Computed values

## beta-TaNO
HSE06 results
length of lattice vector a: 4.966 Å
unit cell dimension b: 5.027 Å
cell parameter along the c axis: 5.170 Å
density: 11.01 g/cm³
average distance from each atom to its closest neighbor: 2.022 Å
lattice angle β of the conventional cell: 99.72 deg
lab value: a = 4.967, b = 5.035, c = 5.183 Å (baddeleyite (monoclinic), 300 K, powder XRD, on the paper's own axes)

## MgCdCu3Ga (P6_3mc)
HSE06 results
formation energy per atom: -0.2 eV/atom

## Ba2MnB2O6 (R-3m)
LDA results
remark: not the ground state
largest atomic spin magnetic moment: 4.321 μ_B
magnetocrystalline anisotropy energy (MAE, easy axis positive): 0.006 meV atom⁻¹
magnetocrystalline anisotropy energy density (positive for an easy axis): 0.076 MJ/m³
orbital magnetic moment of the most magnetic element: 0.005 μ_B

## ZnNbF6 (Fm-3m), -1.5% biaxial strain in the (001) plane
WC results
remark: doubtful: the average over energy may be far from the value at the Fermi level itself, and can even change the other way
DOS near E_F (about ±0.2 eV): 1.819 states/eV per atom

## UPTe (P4/nmm)
HSE06 results
remark: doubtful: it relaxed to a cell whose proportions differ from the given one's by over 8%
formation energy per atom: -1.2 eV/atom

## Kr (Im-3m)
GLLB-SC results
theoretical electronic band gap: 13.1 eV
lab value: Kr (solid, Fm-3m): band gap = 11.61 eV

## ordered Mg0.2Cd0.4Hg0.4Se (R3m)
HSE06 results
theoretical electronic band gap: 0.8 eV

## La3O4At (P4/mmm)
PBEsol results
formation energy per atom: -3.3 eV/atom

## Cs2CaCu2S4 (C2/m)
HSE06 results
remark: without LO-TO splitting
top zone-centre optical mode: 283 cm⁻¹

## LaYLu2O6 (P4/mmm)
PBEsol results
formation energy per atom: -3.0 eV/atom

## FeTeMoO6 (P2_12_12)
r2SCAN+rVV10 results
remark: not the ground state
magnetization M: 0.4 μ_B/atom

## NbWS4 (P2/m)
r2SCAN+rVV10 results
volume per atom: 19 Å³/atom

## C6HBr2N3O6 (C2), at 3 GPa
DD-RSH-CAM results
theoretical electronic band gap: 4.4 eV

## Fe5Si (P4/mmm)
HSE06 results
formation energy per atom: -0.1 eV/atom

## Zr3NiGe2Si2 (Pmm2)
r2SCAN results
maximum distance from Ni to its first-shell neighbors: 2.527 Å

## Fr2KScCl6 (Fm-3m)
PET-MAD-S 1.6 (machine-learned potential) results
formation energy per atom: -2.4 eV/atom

## Ti3Co5Al2 (P4/mmm), under biaxial strain of +2.4% in the (001) plane
PBEsol results
remark: doubtful
magnetization M: 0.0 μ_B/atom

## Sn6Al2PN (C2/m)
HSE06 results
volume per atom: 22 Å³/atom

## Ti7Mo6 (R-3m), under biaxial strain of +1.5% in the (0001) plane
EAM (force field) results
E_strain: 5.120 meV atom⁻¹
mean in-plane stress σ_∥ (positive = tensile): 2.985 GPa

## Cs3CuGe4 (Pmmn)
MACE-MPA-0 (machine-learned potential) results
lowest zone-center optical phonon frequency (negative if imaginary): 18.51 cm⁻¹

## TiCo5 (F-43m), cell parameters taken from HfCo5
PBEsol results
remark: doubtful
theoretical electronic band gap: 0.0 eV

## Ga6AlAs6Sb (R3m), under biaxial strain of +3% in the (11-20) plane
PBEsol results
volume per atom: 25 Å³/atom

## SnSb2O6 (C2/c), under biaxial strain of -0.8% in the (001) plane
PBEsol results
E_strain: 1.314 meV atom⁻¹
mean in-plane stress σ_∥ (positive = tensile): -1.780 GPa

## Hf3TiTe8 (C2/m)
rev-vdW-DF2 results
formation energy per atom: -0.8 eV/atom